delafossite copper gallium oxide
functional: DD-r2SCANH with spin-orbit coupling
calculated band gap Eg: 2.9 eV
experimental value: band gap 2.55 eV (powder, optical absorption)

MgBeGe2P4 (I-4, #82)
functional: HSE06
calculated band gap Eg: 1.9 eV

CdZn2S3 (Cc, #9)
functional: HSE06
calculated band gap Eg: 2.9 eV

beta-magnesium arsenide (P-3m1, #164)
functional: r2SCANh
calculated band gap Eg: 1.8 eV
experimental value: Mg3As2 (cubic, Ia-3): band gap 2.6 eV

CaSbO2Cl (Cmcm, #63)
functional: HSE06
calculated band gap Eg: 4.4 eV

Cu2ZnSiSeS3 (Cm, #8)
functional: DD-r2SCANH with spin-orbit coupling
calculated band gap Eg: 2.5 eV

NaNbN2 (R-3m, #166)
functional: G0W0 with spin-orbit coupling
calculated band gap Eg: 1.8 eV

CaGeTe2 (P4/mmm)
functional: r2SCAN
calculated band gap Eg: 0.8 eV